CuAgAl2Se4 (space group Pc, #7), periodic 2/2 multilayer | DFT-LDA (remark: doubtful: it includes the strain energy of another functional's geometry) | formation energy per atom: -0.56 eV per atom
Y2Te2Se, two-dimensional (2D) nanosheet, 2L, θ = 180°, Te atop Y | DFT-LDA | theoretical energy band gap: 0.60 eV
LaYNi2C4 (space group Pmm2, #25), periodic 2/2 multilayer | DFT (PBE) | calculated density: 6.200 g/cc | average nearest-neighbor distance ⟨dNN⟩: 1.856 angstrom | lattice parameter along the a axis: 3.801 angstrom | unit-cell edge length b: 4.551 angstrom | lattice parameter c: 12.18 angstrom | La–neighbour distance averaged over the 14 closest atoms: 2.890 angstrom
InScSTe2, two-dimensional (2D) nanosheet, bilayer, parallel stacking, S over Te | PBE+D3(BJ) (remark: doubtful) | vacuum work function: 4.60 eV
ordered Mg0.25Cd0.25Zn0.5S (space group P3m1, #156), periodic 2/2 multilayer | hybrid DFT (HSE06) | theoretical energy band gap: 2.79 eV
Ni7Si4 (space group P-6m2, #187) | DFT (PBE) | formation energy per atom: -0.47 eV per atom
ordered Hf0.5Zr1.5CN (space group Pmm2, #25), periodic 2/2 multilayer | DFT (r2SCAN) | calculated density: 8.416 g/cc | average nearest-neighbor distance ⟨dNN⟩: 2.274 angstrom | lattice parameter along the a axis: 3.272 angstrom | unit-cell edge length b: 6.551 angstrom | lattice parameter c: 9.282 angstrom | N–neighbour distance averaged over the 6 closest atoms: 2.327 angstrom
Cs2Na2TeS (space group P4mm), 1 + 1 superlattice | rSCAN | harmonic average of the effective mass of holes over crystal directions: 1.149 m_0
ordered Sn0.25Ge0.75Se (space group Cm, #8) | PET-OMat-S (machine-learned potential) | bulk modulus: 32 GPa
ordered KBr0.25Cl0.25I0.5 (space group Cm, #8), periodic 1/1 multilayer | RPBE+D3(BJ) | theoretical energy band gap: 4.51 eV
CoNi2Cu (space group P3m1, #156) | EAM (force field) | bulk modulus: 149 GPa
BiSbSe3, sheet, two layers, turned 180°, Se over Bi | hybrid DFT (HSE06) (remark: doubtful) | electron affinity χ: 4.93 eV
ordered In0.75Al0.25P0.5Sb0.5 (space group Pmm2, #25) | PET-OMAD-S (machine-learned potential) | Voigt–Reuss–Hill shear modulus: 23.49 GPa | Young's modulus (Voigt–Reuss–Hill average): 61.60 GPa | largest normal-mode wavenumber at the simulation cell's Brillouin-zone center: 351.9 cm^-1
GeS2 (space group Ibam, #72) | r²SCAN+D3(BJ) | formation energy per atom: -0.44 eV per atom [experiment: GeS2 (P21/c): formation enthalpy = -125 kJ/mol (at 298 K, by fluorine bomb calorimetry)]
ordered Mg0.5Zn0.5S0.75Te0.25 (space group Pmm2, #25) | DFT (PBE) | effective mass of electrons: 0.19 m_0
MnSSe (space group P2/m, #10) | DFT-LDA (remark: doubtful: it includes the strain energy of another functional's geometry) | formation energy per atom: -0.48 eV per atom